Simulation summary

Formula & Symmetry & System & Theory & Volume [Å3/atom] & experiment \\
\hline
Ruddlesden-Popper Sr2SnO4 & I4/mmm & +0.75% biaxial strain in the (001) plane & PBE & 15.5 & - \\
orthorhombic Ho$_{2}$NiS$_{4}$ & Pnma, No. 62 & - & PBE & 20.2 & - \\
monoclinic Rb$_{2}$V$_{6}$O$_{13}$ & C2/m, No. 12 & - & PBE+U & 13.2 & - \\
trigonal In$_{6}$P$_{3}$As$_{2}$Sb & P3m1, No. 156 & -1% biaxial strain in the (0001) plane & MACE-MPA-0+D3(BJ) (machine-learned potential) & 27.8 & - \\
GeSi4C5 & R3m & - & SevenNet-0 (machine-learned potential) & 10.8 & - \\
CdZnS2 & P3m1 & +4.5% biaxial strain in the (11-20) plane & Stillinger-Weber (force field) & 23.4 & - \\
tetragonal K$_{3}$ZnH$_{5}$ & I4/mcm, No. 140 & +1.5% biaxial strain in the (100) plane & PBEsol & 16.8 & unstrained K3ZnH5 (I4/mcm): volume 17.83 Å³/atom (diffraction) \\
monoclinic RuNiSi$_{2}$ & P2$_{1}$, No. 4 & +1.6% biaxial strain in the (100) plane & PET-OMat-S (machine-learned potential) & 12.5 & - \\
Ba3BPO7 & P63mc & -0.75% uniaxial strain along [0001] & PBE & 16.5 & - \\
orthorhombic GaAlPSb & Pmm2, No. 25 & - & PBEsol & 24.3 & - \\
hexagonal zinc tin nitride & P$\bar{6}$m2, No. 187 & - & LDA & 14.2 & - \\
NbWSe3Te & P3m1 & -1% uniaxial strain along [1-100] & r²SCAN+D3(BJ) & 22.3 & - \\
monoclinic Zr$_{4}$AgCu & C2/m, No. 12 & +0.75% uniaxial strain along [010] & PBEsol & 19.7 & - \\
monoclinic Pb$_{7}$S$_{6}$Se & C2/m, No. 12 & -1% uniaxial strain along [001] & PBEsol & 26.0 & - \\
monoclinic Sb$_{4}$S$_{3}$Te$_{3}$ & C2/m, No. 12 & +2% biaxial strain in the (001) plane & MACE-MPA-0+D3(BJ) (machine-learned potential) & 29.3 & - \\
rhombohedral cobalt titanate & R$\bar{3}$, No. 148 & -1.5% biaxial strain in the (10-10) plane & MACE-MPA-0 (machine-learned potential) & 10.5 & unstrained CoTiO3 (R-3): volume 10.27 Å³/atom (diffraction) \\